formula	space group	case	theory	remark	result	expt.
CoTi2O4	Fd-3m	-	MACE-MPA-0 (machine-learned potential)	-	shear modulus (VRH average) 46.77 GPa; isotropic Young's modulus in the Voigt–Reuss–Hill (VRH) scheme 128.0 GPa; second-order elastic constant C11 224.6 GPa; second-order elastic constant C12 131.4 GPa; second-order elastic constant C44 46.91 GPa; Voigt-Reuss-Hill Poisson ratio ν_VRH 0.369	-
Ag3Hg	Pm-3m	on the lattice of Ti3Hg	PET-OMAD-S (machine-learned potential)	-	shear modulus (VRH average) 39.48 GPa; isotropic Young's modulus in the Voigt–Reuss–Hill (VRH) scheme 107.1 GPa; second-order elastic constant C11 160.5 GPa; second-order elastic constant C12 105.3 GPa; second-order elastic constant C44 50.19 GPa; Voigt-Reuss-Hill Poisson ratio ν_VRH 0.356	-
ZrTiNb4Si12	P2	-	PET-MAD-S 1.6 (machine-learned potential)	-	shear modulus (VRH average) 129.9 GPa; isotropic Young's modulus in the Voigt–Reuss–Hill (VRH) scheme 302.9 GPa; Voigt-Reuss-Hill Poisson ratio ν_VRH 0.166; longitudinal acoustic velocity (polycrystalline average) 7.805 km s⁻¹; polycrystalline transverse sound velocity 4.941 km s⁻¹; Θ_D (elastic) 660.6 K	-
MoFe3Ge4	R3, #146	-	MACE-MPA-0 (machine-learned potential)	-	shear modulus (VRH average) 63.65 GPa; isotropic Young's modulus in the Voigt–Reuss–Hill (VRH) scheme 160.2 GPa; second-order elastic constant C11 188.8 GPa; second-order elastic constant C12 65.19 GPa; second-order elastic constant C13 73.36 GPa; second-order elastic constant C33 196.2 GPa	-
Ru4HfNbSi4	P4/mmm	-	PET-OMat-S (machine-learned potential)	-	shear modulus (VRH average) 60.43 GPa; isotropic Young's modulus in the Voigt–Reuss–Hill (VRH) scheme 164.4 GPa; second-order elastic constant C11 279.0 GPa; second-order elastic constant C12 137.6 GPa; second-order elastic constant C13 161.2 GPa; second-order elastic constant C33 296.1 GPa	-
B20 ruthenium monosilicide	-	-	PET-OMat-S (machine-learned potential)	-	shear modulus (VRH average) 86.82 GPa; isotropic Young's modulus in the Voigt–Reuss–Hill (VRH) scheme 226.3 GPa; second-order elastic constant C11 260.4 GPa; second-order elastic constant C12 157.6 GPa; second-order elastic constant C44 123.3 GPa; Voigt-Reuss-Hill Poisson ratio ν_VRH 0.303	-
rock-salt SnS	Fm-3m	-	DFT (PBE)	-	shear modulus (VRH average) 32.19 GPa; isotropic Young's modulus in the Voigt–Reuss–Hill (VRH) scheme 80.50 GPa; second-order elastic constant C11 130.8 GPa; second-order elastic constant C12 15.30 GPa; second-order elastic constant C44 21.30 GPa; Voigt-Reuss-Hill Poisson ratio ν_VRH 0.251	SnS (Pnma): shear modulus 14.5 GPa (ultrasonic pulse echo), Young's modulus 39.6 GPa (ultrasonic pulse echo), Poisson's ratio 0.251 (polycrystal, 97% dense, ultrasonic longitudinal and transverse speeds)
TaRuNiAl	P4mm, #99	-	PET-OMat-S (machine-learned potential)	-	shear modulus (VRH average) 59.20 GPa; isotropic Young's modulus in the Voigt–Reuss–Hill (VRH) scheme 161.1 GPa; second-order elastic constant C11 253.7 GPa; second-order elastic constant C12 137.3 GPa; second-order elastic constant C13 179.1 GPa; second-order elastic constant C33 233.4 GPa	-
AgNiP	Pnma, #62	-	PET-OMat-S (machine-learned potential)	-	shear modulus (VRH average) 15.25 GPa; isotropic Young's modulus in the Voigt–Reuss–Hill (VRH) scheme 43.97 GPa; Voigt-Reuss-Hill Poisson ratio ν_VRH 0.442; longitudinal acoustic velocity (polycrystalline average) 4.331 km s⁻¹; polycrystalline transverse sound velocity 1.401 km s⁻¹; Θ_D (elastic) 196.7 K	-
SiGe	P3m1	-	GFN1-xTB (tight binding)	-	shear modulus (VRH average) 39.88 GPa; isotropic Young's modulus in the Voigt–Reuss–Hill (VRH) scheme 102.2 GPa; second-order elastic constant C11 136.9 GPa; second-order elastic constant C12 52.80 GPa; second-order elastic constant C13 44.18 GPa	-
MgAgAs-type LuNiSb	-	-	PBE+U	doubtful	shear modulus (VRH average) 58.70 GPa; isotropic Young's modulus in the Voigt–Reuss–Hill (VRH) scheme 146.2 GPa; second-order elastic constant C11 187.9 GPa; second-order elastic constant C12 49.27 GPa; second-order elastic constant C44 52.52 GPa; Voigt-Reuss-Hill Poisson ratio ν_VRH 0.245	-
Y2InN3	Immm	-	SevenNet-0+D3(BJ) (machine-learned potential)	-	shear modulus (VRH average) 75.61 GPa; isotropic Young's modulus in the Voigt–Reuss–Hill (VRH) scheme 194.5 GPa; Voigt-Reuss-Hill Poisson ratio ν_VRH 0.286; longitudinal acoustic velocity (polycrystalline average) 6.169 km s⁻¹; polycrystalline transverse sound velocity 3.377 km s⁻¹; Θ_D (elastic) 465.5 K	-
cuprite copper(I) oxide	-	-	DFT (PBEsol)	-	shear modulus (VRH average) 5.70 GPa; isotropic Young's modulus in the Voigt–Reuss–Hill (VRH) scheme 16.86 GPa; second-order elastic constant C44 4.76 GPa	shear modulus 10.35 GPa (Cu2O type, Hill average from single-crystal elastic constants, ultrasonic pulse), Young's modulus 30.1 GPa, C44 10.9 GPa (4 K, ultrasonic pulse echo)
Fe4Pt5Ni7	P-4m2, #115	-	EAM (force field)	-	shear modulus (VRH average) 54.38 GPa; isotropic Young's modulus in the Voigt–Reuss–Hill (VRH) scheme 149.1 GPa; second-order elastic constant C11 226.0 GPa; second-order elastic constant C12 174.1 GPa; second-order elastic constant C13 175.6 GPa; second-order elastic constant C33 225.6 GPa	-
germanium telluride	P63/mmc, #194	-	LAK	-	shear modulus (VRH average) 29.00 GPa; isotropic Young's modulus in the Voigt–Reuss–Hill (VRH) scheme 70.69 GPa; Voigt-Reuss-Hill Poisson ratio ν_VRH 0.219; longitudinal acoustic velocity (polycrystalline average) 3.754 km s⁻¹; polycrystalline transverse sound velocity 2.252 km s⁻¹; Θ_D (elastic) 241.2 K	GeTe (R3m): shear modulus 23.4 GPa (ultrasonic pulse-echo time of flight), Young's modulus 50.9 GPa (resonant ultrasound spectroscopy at room temperature), Poisson's ratio 0.27 (resonant ultrasound spectroscopy at room temperature), longitudinal speed of sound 3.3 km/s (polycrystal, resonant ultrasound spectroscopy), transverse speed of sound 1.8 km/s (polycrystal, resonant ultrasound spectroscopy); GeTe (trigonal, distorted NaCl, R3m): Debye temperature 205 K (calorimetric, three-dimensional Debye fit, 50 K to room temperature)
FePtNi3	I4mm, #107	-	EAM (force field)	-	shear modulus (VRH average) 44.14 GPa; isotropic Young's modulus in the Voigt–Reuss–Hill (VRH) scheme 121.5 GPa; second-order elastic constant C11 243.1 GPa; second-order elastic constant C12 117.9 GPa; second-order elastic constant C13 161.4 GPa; second-order elastic constant C33 158.3 GPa	-